Calculated properties

OsSbTe [P2₁/c, No. 14] / r2SCAN+rVV10 (remark: without LO-TO splitting) / highest phonon wavenumber at q = 0 (without LO–TO splitting) 239 cm^-1
PO₂ [Fdd2, No. 43] / HSE06 (remark: without LO-TO splitting) / highest phonon wavenumber at q = 0 (without LO–TO splitting) 1333 cm^-1
BaSrNBr [R-3m, No. 166] / r2SCAN+rVV10 (remark: without LO-TO splitting) / highest phonon wavenumber at q = 0 (without LO–TO splitting) 430 cm^-1
Cs₆W₂MoO₁₂ [Fddd, No. 70] / r2SCAN (remark: without LO-TO splitting) / highest phonon wavenumber at q = 0 (without LO–TO splitting) 933 cm^-1
CoAlO₃ [R3c, No. 161] / r2SCAN (remark: without LO-TO splitting) / highest phonon wavenumber at q = 0 (without LO–TO splitting) 733 cm^-1
ScAlCO [P6₃mc, No. 186] / r2SCAN (remark: without LO-TO splitting) / highest phonon wavenumber at q = 0 (without LO–TO splitting) 827 cm^-1
NaLiI2 [I-42d] / r2SCAN (remark: without LO-TO splitting) / highest phonon wavenumber at q = 0 (without LO–TO splitting) 286 cm^-1
Li3AlF6 [R3] / PBEsol (remark: without LO-TO splitting) / highest phonon wavenumber at q = 0 (without LO–TO splitting) 591 cm^-1
Rb₂BaSnF₆ [R3, No. 146] / r2SCAN (remark: without LO-TO splitting) / highest phonon wavenumber at q = 0 (without LO–TO splitting) 382 cm^-1
Hg₂GeTe₄ [I-4, No. 82] / r2SCAN+rVV10 (remark: without LO-TO splitting) / highest phonon wavenumber at q = 0 (without LO–TO splitting) 233 cm^-1
KAlSi₂O₆ [C2, No. 5] / r2SCAN (remark: without LO-TO splitting) / highest phonon wavenumber at q = 0 (without LO–TO splitting) 1165 cm^-1
PbI₂ [Pnma, No. 62] / r2SCAN+rVV10 (remark: without LO-TO splitting) / highest phonon wavenumber at q = 0 (without LO–TO splitting) 120 cm^-1; vs experiment: PbI2 (layered hexagonal, P-3m1): highest zone-centre phonon = 94.1 cm⁻¹ (film, 300 K, Raman)
Zn₂SiO₄-II / r2SCAN (remark: without LO-TO splitting) / highest phonon wavenumber at q = 0 (without LO–TO splitting) 926 cm^-1
SrZrN₂ [P6₃/mmc, No. 194] / r2SCAN+rVV10 (remark: without LO-TO splitting) / highest phonon wavenumber at q = 0 (without LO–TO splitting) 610 cm^-1
BaHBO₂ [P2₁/c, No. 14] / r2SCAN (remark: without LO-TO splitting) / highest phonon wavenumber at q = 0 (without LO–TO splitting) 2188 cm^-1
Na2ZrSe3 [C2/m] / r2SCAN+rVV10 (remark: without LO-TO splitting) / highest phonon wavenumber at q = 0 (without LO–TO splitting) 244 cm^-1
ordered Na₀.₅Li₁.₅ZrN₂ [P3m1, No. 156] / r2SCAN (remark: without LO-TO splitting) / highest phonon wavenumber at q = 0 (without LO–TO splitting) 659 cm^-1
Hf(CN₂)₂ [Pnnm, No. 58] / r2SCAN+rVV10 (remark: without LO-TO splitting) / highest phonon wavenumber at q = 0 (without LO–TO splitting) 2317 cm^-1
ordered Mg₀.₂₅Hg₀.₅Zn₀.₂₅S [I-42m, No. 121] / r2SCAN (remark: without LO-TO splitting) / highest phonon wavenumber at q = 0 (without LO–TO splitting) 335 cm^-1
Na₂PtSe₂ [Cmc2₁, No. 36] / r2SCAN (remark: without LO-TO splitting) / highest phonon wavenumber at q = 0 (without LO–TO splitting) 227 cm^-1
V₄WO₁₃ [Pm, No. 6] / r2SCAN (remark: without LO-TO splitting) / highest phonon wavenumber at q = 0 (without LO–TO splitting) 1036 cm^-1
RbLiHfTe₃ [Cmcm, No. 63] / r2SCAN (remark: without LO-TO splitting) / highest phonon wavenumber at q = 0 (without LO–TO splitting) 386 cm^-1
HfSe2I2 [C2/m] / r2SCAN+rVV10 (remark: without LO-TO splitting) / highest phonon wavenumber at q = 0 (without LO–TO splitting) 315 cm^-1
KGe2SbTe4 [C2/m] / r2SCAN+rVV10 (remark: without LO-TO splitting) / highest phonon wavenumber at q = 0 (without LO–TO splitting) 169 cm^-1